Within GFN1-xTB (tight binding), InAl4NP4 (space group R3m) is found to have an atomic volume of 21 Å³ per atom. Within r²SCAN, Mg5HgS4Se2 (space group #156) is found to have a mh* (harmonic average over directions) of 0.526 mₑ. Ba2BiTaO6 (space group R-3) (-1.6% uniaxial strain along [11-20]) was studied in PBEsol (remark: doubtful: the cells may differ in a second way, such as a distortion that only some of them made, so their differences needn't come from the stated change), where its me* equals 0.47 mₑ. Within r²SCAN, ordered Cs0.5Rb0.5Cu2Cl2I (space group #6) is found to have a me* of 0.41 mₑ. Within r²SCAN, Ru2PtAl3 (space group #123) (pressure: 20 GPa) is found to have a relative volume variation of -7.440 %. Within r²SCAN, gamma-Ni2SiO4 ((001)-plane biaxial strain: +3%, cell clamped out of plane) (remark: doubtful) is found to have a me* of 1.36 mₑ. Within r2SCAN+rVV10, PbNi2Br6 (space group #162) is found to have a compression modulus of 22 GPa. Tl2HfBr5I (space group #107) was studied in LDA, where its me* equals 1.04 mₑ. Ca5Bi2O2 (space group #123) was studied in PBEsol, where its enthalpy of formation equals -1.8 eV atom⁻¹. LaNi4Si (space group #65) was studied in AM05, where its atomic volume equals 14 Å³ per atom. Pb4Te2SSe (space group Cm) was studied in sX-LDA, where its calculated VBM–CBM gap equals 1.0 eV. Within mBEEF, LiSbO2 (space group #129) is found to have a calculated VBM–CBM gap of 1.2 eV. Within PBEsol, K3SeF (space group Pm-3m) is found to have a compression modulus of 25 GPa. Within PET-OMat-S (machine-learned potential), LiNi2IO6 (space group #146) is found to have a frequency of the lowest Γ-point optical mode (negative values denote imaginary frequencies) of 161.2 cm-1. Mg2Al (space group #15) was studied in HSE06, where its calculated VBM–CBM gap equals 0.0 eV. Na2Sn2O5 (space group #12) was studied in MACE-MPA-0 (machine-learned potential), where its Hill-averaged shear modulus GH equals 23.45 GPa, its E_VRH equals 61.60 GPa, its ν_VRH equals 0.313, its aggregate compressional wave velocity VP equals 4.658 km s⁻¹, its polycrystalline transverse sound velocity equals 2.429 km s⁻¹ and its ΘD (elastic) equals 315.5 K. Within SevenNet-0 (machine-learned potential), LiCuHgSnTe4 (space group #82) is found to have a Hill-averaged shear modulus GH of 8.49 GPa, an E_VRH of 23.32 GPa, a C11 of 41.33 GPa, a C12 of 29.58 GPa, a C13 of 26.64 GPa and a C33 of 33.48 GPa. When BaCO3 (Pnma) is measured, the volume is 15.23 Å³/atom (298 K, diffraction). BaCO3 (space group Pmmn) was studied in PBEsol, where its atomic volume equals 13 Å³ per atom. Ba2MnCrO6 (space group #225) (pressure: 10 GPa) was studied in r2SCAN-L, where its DOS within ~0.2 eV of EF equals 0.564 states/eV per atom, its spin polarisation of the electronic states near the Fermi level equals 99.99 % and its maximum spin magnetic moment on a single atom equals 2.499 μ_B. Ta2Co9Ni (space group P4/mmm) was studied in HSE06, where its net magnetization equals 0.9 μ_B/atom. ordered Cs0.5Rb0.5HCl2 (space group #97) (pressure: 1.5 GPa) was studied in r²SCAN, where its mh* (harmonic average over directions) equals 1.328 mₑ. Sn2Hg2ZnSe5 (space group #119) was studied in PET-MAD-S 1.6 (machine-learned potential), where its enthalpy of formation equals -0.3 eV atom⁻¹. SrPdAl (space group P-62m) was studied in AM05, where its enthalpy of formation equals -0.5 eV atom⁻¹. Within HSE06, HfNi2Al5 (space group #139) is found to have a DOS within ~0.2 eV of EF of 0.206 states/eV per atom.